Calculated properties

PBEsol predicts that CoPtFe3Mn3 (P4mm, tetragonal) ((001) plane strained biaxially by -0.75%) (remark: doubtful) has a calculated band gap of 0.00 eV.

r2SCAN predicts that MgPbSSe (R3m, rhombohedral) (pressure: 4 GPa) has a volume of 22.1 A^3/atom.

LDA gives GeBr4 (I-42m) (at 4.5 GPa) an electron effective mass m* of 0.74 m0.

r2SCAN gives Ti2AlAuO6 (P4/mmm, tetragonal) a volume of 11.0 A^3/atom.

r²SCAN+rVV10 gives Mo3HfSe2Te6 (P3m1, trigonal) a formation enthalpy of -0.52 eV atom⁻¹.

WC gives GaTa6Si (P-6m2, hexagonal) a reflectivity at 589 nm of 56.62 %, a n(589 nm) of 3.627, an imaginary refractive index (589 nm) of 3.469, a n(193 nm) of 1.818 and an imaginary refractive index (193 nm) of 2.700.

TM gives Pt5Zn3 (Cmmm) (-2% uniaxial strain along [001]) a calculated band gap of 0.00 eV.

HSE06 predicts that Yb2O2Te (P-3m1, trigonal) (pressure: 3 GPa) has an elastic-constant Debye temperature TD of 352.8 K.

rev-vdW-DF2 predicts that As2SSe2 (C2/m, monoclinic) (pressure: 2 GPa) has a reflectivity at 589 nm of 58.82 %, a n(589 nm) of 5.691, a n(193 nm) of 0.900 and an imaginary refractive index (193 nm) of 1.760. When As2SSe2 (amorphous) at ambient pressure is measured, the refractive index is 2.7 (at 1550 nm).

HSE06 predicts that ZnCu2GeS2Se2 (C2, monoclinic) has an average nearest-neighbor distance at the 4-coordinate Zn site of 2.429 Å.

r2SCAN predicts that Cu3V4YO12 (Im-3, cubic) has a near-Fermi-level density of states (DOS, window half-width ≈ 0.4 eV) of 0.341 states/eV per atom, a spin polarisation in the vicinity of the Fermi level of 98.65 %, an arithmetic mean of the Voigt and Reuss shear moduli of 113.9 GPa, a Young's modulus (Voigt–Reuss–Hill average) of 295.1 GPa, a second-order elastic constant C11 of 414.4 GPa and a second-order elastic constant C12 of 152.7 GPa.

r2SCAN gives Ni2RhCr (F222, orthorhombic) ((001)-plane biaxial strain: +2.4%, cell clamped out of plane) a reflectivity at 589 nm of 64.42 %, a n(589 nm) of 2.714, an imaginary refractive index (589 nm) of 4.089, a n(193 nm) of 0.813 and an imaginary refractive index (193 nm) of 2.031.

PBEsol predicts that GaIr3La2Si4 (P-4m2, tetragonal) has a near-Fermi-level density of states (DOS, window half-width ≈ 0.2 eV) of 0.642 states/eV per atom.

HISS predicts that BiFeCu (P4/nmm, tetragonal) (uniaxially strained by -0.8% along [001]) has a near-Fermi-level density of states (DOS, window half-width ≈ 0.2 eV) of 0.214 states/eV per atom, a spin polarisation in the vicinity of the Fermi level of 15.47 % and a max. atomic spin moment ms of 3.046 μB.

LDA predicts that BiInAuNi3 (P-6m2, hexagonal) has a near-Fermi-level density of states (DOS, window half-width ≈ 0.2 eV) of 0.517 states/eV per atom.

r2SCAN predicts that In2GaFe5 (P4/mmm, tetragonal) (pressure: 5 GPa) has an a of 6.279 Å, a c-axis length of 5.658 Å, a D_calc of 8.614 g/cc, an average distance from each atom to its closest neighbor of 2.577 Å, a minimum first-shell distance around Fe of 2.520 Å and a distance from iron to the furthest atom in its first coordination sphere of 3.140 Å.

PBEsol gives MoRhCo (P21/m) (remark: without LO-TO splitting) a highest-frequency Γ mode without LO–TO splitting of 271 cm⁻¹.

HSE06 gives CdZnGeSe4 (I-4) (-3% biaxial strain in the (001) plane) a lattice strain Δd/d0 of the (001) planes of 3.091 %.

r2SCAN gives Hf5Te4 (I4/m) (+4.5% shear strain between [001] and [100]) a near-Fermi-level density of states (DOS, window half-width ≈ 0.2 eV) of 0.533 states/eV per atom, a strain-induced change in total energy of 8.404 meV per atom and a shear stress of 2.461 GPa.

PBEsol gives TiAl2O5 (Pnnm, orthorhombic) (pressure: 20 GPa) (remark: doubtful) a hole effective mass (harmonic mean over directions) of 2.725 m0.

PBEsol predicts that α-CrSr2O4 (I4/mmm, tetragonal) (parallel magnetic moments) has a volume of 12.6 A^3/atom. Experiment gives CrSr2O4 (Pna21) a volume of 14.80 Å³/atom (diffraction).

PBEsol predicts that CoPt3 (Pm-3m) (-0.5% uniaxial strain along [001]) has a magnetic moment of 0.71 μ_B/atom. In the lab, unstrained Co0.25Pt0.75 (Pm-3m) shows a saturation moment per atom of 0.7 μB.

PBEsol predicts that Pb3S2Te (C2/c, monoclinic) has a formation enthalpy of -0.45 eV atom⁻¹.

HSEsol predicts that W2SnO8 (P-3m1, trigonal) has a calculated minimum direct energy gap of 5.650 eV.